DFT results

an estimate of Ce³⁺'s light (r2SCAN+U ΔSCF and a learned potential's force constants) run on Cs2KYH6 (space group Fm-3m) finished: estimated Stokes shift of the Ce³⁺ emission = 0.23 eV, estimated PL linewidth of each Ce(III) doublet component at T = 300 K = 311 meV
an estimate of Ce³⁺'s light (r2SCAN+U ΔSCF and a learned potential's force constants) run on Cs₄Na₂La₂H₃F₉ (space group Pm-3m, cubic) finished: estimated Stokes shift of the Ce³⁺ emission = 0.22 eV, estimated PL linewidth of each Ce(III) doublet component at T = 300 K = 301 meV
an estimate of Ce³⁺'s light (PBEsol ΔSCF and a learned potential's force constants) run on RbLuO₂ (space group R-3m, rhombohedral) finished: estimated Stokes shift of the Ce³⁺ emission = 0.26 eV, estimated PL linewidth of each Ce(III) doublet component at T = 300 K = 221 meV
an estimate of Ce³⁺'s light (r2SCAN+U ΔSCF and a learned potential's force constants) run on NaY2Al3Hf2O12 (space group I41/acd) finished: estimated Stokes shift of the Ce³⁺ emission = 0.24 eV, estimated PL linewidth of each Ce(III) doublet component at T = 300 K = 209 meV
an estimate of Ce³⁺'s light (PBEsol ΔSCF and a learned potential's force constants) run on gamma-calcium orthosilicate (space group Pnma, orthorhombic), site: Ca2 finished: estimated Stokes shift of the Ce³⁺ emission = 0.31 eV, estimated PL linewidth of each Ce(III) doublet component at T = 300 K = 236 meV
an estimate of Ce³⁺'s light (PBEsol ΔSCF and a learned potential's force constants) run on GdLu₂H₃O₃ (space group Imm2, orthorhombic) finished: estimated Stokes shift of the Ce³⁺ emission = 0.23 eV, estimated PL linewidth of each Ce(III) doublet component at T = 300 K = 265 meV
an estimate of Ce³⁺'s light (r2SCAN+U ΔSCF and a learned potential's force constants) run on orthorhombic LaYO3 (space group Pnma) finished: estimated Stokes shift of the Ce³⁺ emission = 0.34 eV, estimated PL linewidth of each Ce(III) doublet component at T = 300 K = 229 meV
an estimate of Ce³⁺'s light (PBEsol ΔSCF and a learned potential's force constants) run on CaLa₅Si₁₂ON₂₁ (space group P1, triclinic), site: La1 finished: estimated Stokes shift of the Ce³⁺ emission = 0.38 eV, estimated PL linewidth of each Ce(III) doublet component at T = 300 K = 264 meV
an estimate of Ce³⁺'s light (PBEsol ΔSCF and a learned potential's force constants) run on LaYB₂O₆ (space group P-1, triclinic), site: Y finished: estimated Stokes shift of the Ce³⁺ emission = 0.11 eV, estimated PL linewidth of each Ce(III) doublet component at T = 300 K = 141 meV
an estimate of Ce³⁺'s light (r2SCAN+U ΔSCF and a learned potential's force constants) run on Ba3Ga2N4 (space group Pnna) finished: estimated Stokes shift of the Ce³⁺ emission = 0.18 eV, estimated PL linewidth of each Ce(III) doublet component at T = 300 K = 176 meV
an estimate of Ce³⁺'s light (PBEsol ΔSCF and a learned potential's force constants) run on BaY₂SiO₃N₂ (space group I4cm, tetragonal) finished: estimated Stokes shift of the Ce³⁺ emission = 0.27 eV, estimated PL linewidth of each Ce(III) doublet component at T = 300 K = 220 meV
an estimate of Ce³⁺'s light (r2SCAN+U ΔSCF and a learned potential's force constants) run on orthorhombic perovskite calcium hafnium oxide finished: estimated Stokes shift of the Ce³⁺ emission = 0.55 eV, estimated PL linewidth of each Ce(III) doublet component at T = 300 K = 297 meV